| formula | symmetry | theory | remark | atomic volume [Å3/atom] | measured |
|---|---|---|---|---|---|
| TiSiO4 | Cmmm | LDA | - | 9 | - |
| ordered Cd0.25Hg0.25Mg0.375Zn0.125Se | Cm | PBE | - | 28 | - |
| ordered CdZnSn0.5Ge0.5O4 | Pmm2 | MACE-MPA-0+D3(BJ) (machine-learned potential) | - | 13 | - |
| ordered AlAs0.2P0.8 | Cm | AM05 | - | 21 | - |
| AlB2-type HfB2 | P6/mmm | r2SCAN | - | 10 | volume = 9.90 Å³/atom (diffraction) |
| Ga2NP | R3m | PET-MAD-S 1.6 (machine-learned potential) | - | 16 | - |
| ferroelectric LiTaO3 | - | PBE | - | 11 | volume = 10.56 Å³/atom (diffraction) |
| Sr6Ca3La5 | Pm | PET-OMAD-S (machine-learned potential) | - | 42 | - |
| BaPbSr2Ti4O12 | P4/mmm | MACE-MPA-0+D3(BJ) (machine-learned potential) | - | 12 | - |
| ScAlN2 | C2/m | r2SCAN | - | 10 | - |
| ZnSnAsP | Cc | r2SCAN+rVV10 | - | 24 | - |
| CsCl-type FeAl | - | EAM (force field) | - | 13 | volume = 12.32 Å³/atom (diffraction) |
| Ga3Al3As2PSb3 | P31m | PET-MAD-S 1.6+D3(BJ) (machine-learned potential) | - | 25 | - |
| ordered TiGe0.5Si0.5O4 | C2 | rigid-ion Morse (force field) | doubtful | 21 | - |
| Mn3Ir | P63/mmc | MACE-MPA-0 (machine-learned potential) | - | 12 | - |
| ordered AlP0.6Sb0.4 | I-4m2 | PBEsol | - | 24 | - |
| TiMn2Sn | Ama2 | PBEsol | - | 14 | - |
| Li6VBr4Cl4 | I4/mmm | r2SCAN | - | 20 | - |
| ordered Si0.5Ge0.5O2 | P21 | r2SCAN | - | 15 | - |
| TaVO5 | P21/m | PBEsol | - | 13 | TaVO5 (Pnma): volume = 16.19 Å³/atom (diffraction) |
| Cu2Ni3Sn2 | C2/m | PBE | - | 16 | - |
| rutile ZnF2 | P42/mnm | PBE | - | 12 | volume = 11.56 Å³/atom (293 K, diffraction) |
| Ti2PtNiGe2 | R3m | PBEsol | - | 16 | - |
| PbBi | P4/mmm | PBE | - | 32 | - |